Simulation summary

| formula | space group | case | functional | result | experiment |
|---|---|---|---|---|---|
| Fe2P-type MnFeP | - | - | DFT (LDA) | formation energy -0.62 eV/atom | - |
| 3R-MoS2 | R3m | +2% uniaxial strain along [0001], other dimensions held | DFT (LDA) | energy relative to the unstrained cell 1.182 meV/atom; uniaxial stress, positive in tension 1.056 GPa | - |
| Re5As4 | #87 | - | AM05 | density of states within about 0.2 eV of the Fermi level 0.673 states/eV per atom | - |
| ZrMn6Al3As3 | P-6m2 | +4.5% biaxial strain in the (0001) plane | DFT-PBE | computed band gap 0.00 eV | - |
| ordered SnS0.5Se0.5 | #38 | - | r2SCAN+rVV10 | computed band gap 0.35 eV | - |
| Cr3CuN | #115 | same cell size and shape as Cr3AgN | DFT-r2SCAN | magnetic moment 0.00 μB/atom | - |
| beta-Y2Si2O7 | #12 | +1.6% strain along the [001] axis, no transverse cell relaxation | mBJ | computed band gap 6.63 eV | - |
| wurtzite InSb | #186 | - | DFT (LDA) | volume 33.7 Å³/atom | InSb (F-43m): volume = 34.12 Å³/atom (diffraction) |
| Rb3NbO8 | I-42m | -1.5% biaxial strain in the (100) plane | DFT-PBE | electron effective mass 2.24 m_e | - |
| PdPt3Te4 | #8 | +2% (010) biaxial strain | DFT-r2SCAN | computed band gap 0.00 eV | - |
| ordered GaP0.5As0.5 | #156 | +1.5% (0001) biaxial strain | DFT (LDA) | computed band gap 0.59 eV | unstrained GaP0.5As0.5 (alloy, F-43m): band gap = 2.05 eV |
| FeSe | #194 | spins antiparallel between neighbouring (0001) planes | DFT-PBEsol | density of states within about 0.4 eV of the Fermi level 1.142 states/eV per atom; energy relative to the ferromagnetic start 36.32 meV per Fe atom; spin polarisation near the Fermi level -12.70 % | - |
| GeSb4S4 | #164 | - | rev-vdW-DF2 | volume 24.8 Å³/atom | - |
| EuPt4B | P6/mmm | - | PBE+U | formation energy -0.65 eV/atom | - |
| Li2Cd2NP | #160 | - | PBE+D3(BJ) | density of states within about 0.2 eV of the Fermi level 0.053 states/eV per atom | - |
| ordered Sn2.5Ge1.5Pb | #8 | - | DFT-PBE | density 6.038 g/cm³; mean distance to the nearest neighbour 2.696 Å; lattice constant a 15.11 Å; lattice constant b 4.560 Å; lattice constant c 11.21 Å; β of the conventional cell 119.2 ° | - |
| α-SnS | - | - | r2SCAN+rVV10 | bulk modulus 32 GPa | bulk modulus = 36.6 GPa (synchrotron powder XRD under pressure) |
| Cd4ZnHgTe6 | Pm | +0.75% uniaxial strain along [010] | DFT-r2SCAN | electron effective mass 0.07 m_e | - |
| BiSbTe2 | #156 | - | PBE+D3(BJ) | formation energy -0.15 eV/atom | - |
| ordered Ga0.25Al0.75N | #8 | Cm configuration, 46% heteroatomic pairs | DFT-PBEsol | energy relative to the Pm order -0.654 meV/atom | - |
| Ge2SiN4 | #6 | - | DFT-PBEsol | computed smallest direct gap 2.856 eV | - |
| Mo3ReS4Se4 | #187 | - | PBE+D3(BJ) | lattice constant a 3.229 Å; lattice constant c 24.55 Å; density 6.876 g/cm³; mean distance to the nearest neighbour 2.451 Å | - |
| hexagonal Ni2Si | - | under 10 GPa pressure | DFT-PBEsol | volume 10.2 Å³/atom | Ni2Si (P63/mmc) at ambient pressure: volume = 10.22 Å³/atom (diffraction) |
| YLuN2 | #123 | - | DFT (LDA) | formation energy -2.11 eV/atom | - |